Computed values

Compound & Space group & Case & Functional & Remark & Computed energy band gap [eV] & expt. \\
\hline
YAl3N4 & Cmmm, orthorhombic & under biaxial strain of +3% in the (001) plane, other dimensions fixed & GW (G0W0@PBE) & - & 2.73 & - \\
MgCd2ZnS4 & Pm, monoclinic & under biaxial strain of +2.4% in the (001) plane, other dimensions fixed & HSE06@PBE & - & 2.54 & - \\
SiO2 & P6222 & -2% biaxial strain in the (0001) plane & HSE06@PBE & - & 7.45 & unstrained SiO2 (amorphous, fused silica): band gap = 8.9 eV \\
Sn2BiTaO6 & R-3 & on the lattice of Pb2BiTaO6 & PBE0@PBE & - & 3.79 & - \\
Ga2ScBN4 & Cm & on the lattice of Ga2AlBN4 & HSEsol & - & 3.58 & - \\
Sn3SiO8 & C2/m, monoclinic & keeping the Ge3SiO8 lattice & DFT-HSE06 & - & 5.30 & - \\
Pb2Zn2S3Se & P3m1, trigonal & - & GLLB-SC & - & 1.91 & - \\
Te & P3121, trigonal & - & GW (G0W0@LDA) & - & 0.60 & band gap = 0.33 eV (0 K) \\
alpha-CsSnI3 & Pm-3m, cubic & under uniaxial strain of -2% in the [001] direction & DFT-HSE06 & - & 0.72 & - \\
TiMoSe4 & P-6m2, hexagonal & under uniaxial strain of -1% in the [0001] direction & DFT (LDA) & - & 0.00 & - \\
fluorite-type BaCl2 & - & - & PBE0@PBE & - & 7.72 & - \\
TaNbMo2Al12 & Pmmm & +3% biaxial strain in the (001) plane, other dimensions held & DFT-r2SCAN & - & 0.00 & - \\
WO3 & Pm-3m, cubic & (001) biaxial strain, ε = +2% & rSCAN & - & 0.46 & unstrained WO3 (P21/c): band gap = 2.6 eV \\
NbTi2VO8 & Cm, monoclinic & - & DFT-PBEsol & - & 0.00 & - \\
WSnMo2S8 & P-6m2 & - & DFT (LDA) & - & 0.00 & - \\
Cs2AuInBr6 & Fm-3m, cubic & P = 2 GPa & rev-vdW-DF2 & - & 0.00 & - \\
SnTiS2Se2 & P3m1, trigonal & (0001) biaxial strain, ε = -0.5% & B3LYP & doubtful: the step to a band edge, which was taken from another method's bands, may not hold here & 1.23 & - \\
SnSi4C5 & P3m1, trigonal & under uniaxial strain of -2% in the [1-100] direction & DFT-HSE06 & - & 1.23 & - \\
Rb2AgInF6 & Fm-3m, cubic & - & GW (G0W0@PBEsol) & - & 4.37 & - \\
LaYAl2O6 & I-42m, tetragonal & under uniaxial strain of -1.6% in the [100] direction & DFT-HSE06 & - & 5.09 & - \\
rhombohedral KNbO3 & - & (0001) biaxial strain, ε = +1% & DFT-HSE06 & - & 4.03 & - \\
TiSiO4 & P2 & - & r²SCANh & - & 5.21 & - \\
Ti2Ni2GeSi & P21/m, monoclinic & (010) biaxial strain, ε = +0.5% & DFT-r2SCAN & - & 0.00 & - \\
wurtzite AlP & P63mc, hexagonal & - & B3PW91 & - & 3.30 & AlP (F-43m): band gap = 2.45 eV (300 K, indirect) \\
HfPbCSn & P3m1, trigonal & - & DFT-PBE & - & 0.00 & - \\
ZrSe2 & P21/c & - & HSE06@PBE & - & 1.07 & ZrSe2 (P-3m1): band gap = 1.18 eV \\
β-TeO3 & - & - & GLLB-SC & - & 2.54 & band gap = 3.25 eV (VF3-type rhombohedral (phase I, beta-TeO3), powder) \\
VCrCN & R3m & at 5 GPa & DFT-PBE & - & 0.00 & - \\
ZnZrI6 & R3, rhombohedral & - & HSE06@PBE & - & 2.45 & - \\
PbSnO2 & - & 2D sheet, biaxial strain ε∥ = +4% & PBE0@PBE & - & 3.73 & - \\
Mg4As2S & P3m1 & P3m1 order with 50% unlike pairs & DFT-PBEsol & - & 0.00 & - \\
PbSc2TiO6 & R32, rhombohedral & - & DFT-PBE & - & 1.57 & - \\